{"formula": "lanthanum ruthenium antimonide LaRu₄Sb₁₂", "sg": "Im-3", "xc": "GGA-PBEsol", "ΔEf [eV atom⁻¹]": -0.37}
{"formula": "MgPd2Si", "sg": "Pnma", "xc": "r²SCAN", "shear modulus G [GPa]": 25, "Young's modulus [GPa]": 70}
{"formula": "TiGe₂O₆", "sg": "P4₂/mnm", "case": "ion: Cu, by: interstitial, directions: 1", "xc": "r2SCAN (on a learned potential's structures, which DFT didn't relax again where its forces were small, with any size correction from that potential's own relaxations)", "lowest energy barrier for long-range migration of interstitial Cu [eV]": 0.615}
{"formula": "lanthanum copper antimonide LaCuSb₂", "sg": "P4/nmm", "case": "(102) facet", "xc": "r²SCAN", "E_vac − EF [eV]": 3.80}
{"formula": "wurtz-stannite HgAg₂GeS₄", "sg": "Pmn2₁", "xc": "HSE", "computed direct gap Eg^dir [eV]": 1.32, "computed fundamental gap including spin–orbit effects [eV]": 1.31}
{"formula": "beta-vanadium(IV) oxide sulfate", "sg": "Pnma", "xc": "r2SCAN+U", "shear modulus G [GPa]": 45, "Young's modulus [GPa]": 109}
{"formula": "Nd-Mg-Cu compound NdMgCu₄", "sg": "F-43m", "case": "(110) facet", "xc": "r²SCAN", "γ_surf [J/m2]": 1.38}
{"formula": "K3I2Br", "sg": "P-3m1", "xc": "r²SCAN", "net spin moment [μ_B/atom]": 0.00}
{"formula": "lithium vanadium carbide LiV₁₅C₈", "sg": "Cm", "xc": "r²SCAN", "mass per unit volume [g cm⁻³]": 5.56, "formation energy with respect to competing phases [meV per atom]": 108, "E_coh per atom [eV atom⁻¹]": 5.97, "D(EF) [per eV per atom]": 0.51}
{"formula": "Ti-Ni-Rh compound TiNiRh₂", "sg": "P4/mmm", "xc": "r²SCAN", "remark": "the magnetic order is undecided", "maximum on-site magnetic moment [μB]": 0.28, "μ0M [T]": 0.00, "magnitude of the spin polarization at the Fermi level [%]": 0.00, "E(lowest non-FM order) − E(FM) [meV per magnetic atom]": -1}
{"formula": "Ca2AuN", "sg": "Cmcm", "xc": "r²SCAN", "ΔEf [eV atom⁻¹]": -0.92}
{"formula": "Hf-Os-Rh compound Hf₂OsRh", "sg": "Fm-3m", "case": "(331) facet", "xc": "r²SCAN", "E_vac − EF [eV]": 3.98}
{"formula": "La-Ir-Au compound La₅IrAu₂", "sg": "Pbam", "case": "(110) facet", "xc": "r2SCAN+rVV10", "γ_surf [J/m2]": 0.92}
{"formula": "Nb3TeBr3Cl4", "sg": "P3m1", "xc": "r2SCAN+rVV10", "V/N [Å³/atom]": 25.8}
{"formula": "CuGeAsTe", "sg": "Pca2₁", "case": "elements: metals", "xc": "r²SCAN", "minimum anti-site pair energy [eV]": 0.75}
{"formula": "(10-11) Sr₂PbAs₂O₈ surface", "sg": "R-3m", "xc": "GGA-PBEsol", "γ_surf [J/m2]": 0.49}
{"formula": "Ta-Mn-Pt compound TaMnPt₂", "sg": "I4/mmm", "xc": "r²SCAN", "elongation of the Wulff shape": 1.04, "flatness of the crystal's equilibrium form": 1, "weighted surface energy γ̄ (Wulff shape) [J/m2]": 2.18, "nanoparticle formation energy (size 5 nm) [eV atom⁻¹]": -0.423, "degree of sphericity of the equilibrium crystal habit": 0.94}
{"formula": "Lu-Cu-Sn compound Lu₂Cu₂Sn", "sg": "P4/mbm", "case": "(211) facet", "xc": "r²SCAN", "γ_surf [J/m2]": 1.31}
{"formula": "Li-Pd compound LiPd", "sg": "P-6m2", "case": "(11-21) facet", "xc": "r²SCAN", "E_vac − EF [eV]": 3.32}
{"formula": "Ni2Ir", "sg": "Cmcm", "xc": "r²SCAN", "V/N [Å³/atom]": 11.9}
{"formula": "Gd-Zn compound Gd₆Zn₂₃", "sg": "Fm-3m", "case": "(110) facet, slab: large", "xc": "r²SCAN", "energy of chlorine adsorption with the regularized-restored SCAN (r²SCAN) functional [eV]": -3.31, "OH adsorption energy (r2SCAN) [eV]": -2.60, "r²SCAN adsorption energy difference ΔE_Cl − ΔE_OH [eV]": -0.714}
{"formula": "Ag7CuGa8Se8S8", "sg": "P1", "case": "(2-10) surface", "xc": "r²SCAN", "γ_surf [J/m2]": 0.40}
{"formula": "Zr5Al3N", "sg": "P63/mcm", "xc": "r²SCAN", "V/N [Å³/atom]": 18.4}
{"formula": "Hf-Mn compound HfMn₃", "sg": "P3m1", "case": "ISPIN = 1", "xc": "r²SCAN", "bulk modulus B0 [GPa]": 223}
{"formula": "zinc beryllium sulfide Zn₄BeS₅", "sg": "I-4m2", "case": "(100) facet", "xc": "r²SCAN", "H₂ adsorption energy ΔE_ads in the molecular state from r2SCAN [eV]": -0.07}
{"formula": "Au4Tl3Sn4", "sg": "Immm", "case": "(001) surface", "xc": "r²SCAN", "remark": "on (001), N next to Tl, H to Au", "NH₃ dissociation barrier relative to the adsorbed molecule at the r2SCAN level [eV]": 2.18, "activation barrier Ea for dissociative adsorption of NH₃(g) calculated with the r2SCAN functional [eV]": 1.77, "r2SCAN energy of NH₃ fragments coadsorbed on neighboring sites [eV]": 1.25, "NH₃ dissociation TS energy (r2SCAN) [eV]": 1.769}
{"formula": "Gd5Ni2Bi", "sg": "I4/mcm", "xc": "r²SCAN", "ΔEf [eV atom⁻¹]": -0.45}
{"formula": "gadolinium indium niobium oxide Gd₇InNb₈O₃₂", "sg": "C2", "xc": "r²SCAN", "mass per unit volume [g cm⁻³]": 6.81, "formation energy with respect to competing phases [meV per atom]": 12, "E_coh per atom [eV atom⁻¹]": 6.89}
{"formula": "La-Rh compound La₄Rh₃", "sg": "I-43d", "measured": "volume = 25.70 Å³/atom (diffraction)", "xc": "r2SCAN+rVV10", "V/N [Å³/atom]": 25.4}
{"formula": "rock-salt scandium mononitride", "xc": "derived from HSE06, and from the study of doping limits (r2SCAN, against HSE06's band edges)", "energy span from the hole-doping limit to the electron-doping limit [eV]": 3.82}
{"formula": "monoclinic manganese metagermanate", "xc": "r2SCAN+U", "ΔEf [eV atom⁻¹]": -2.00}
{"formula": "bismuth iridium sulfide BiIrS", "sg": "P2₁3", "measured": "density = 12.41 g/cm³ (pyrite type, 298 K, ordered, X-ray density)", "xc": "HSE", "computed direct gap Eg^dir [eV]": 1.80, "computed fundamental gap including spin–orbit effects [eV]": 1.27, "mass per unit volume [g cm⁻³]": 12.39, "formation energy with respect to competing phases [meV per atom]": -27}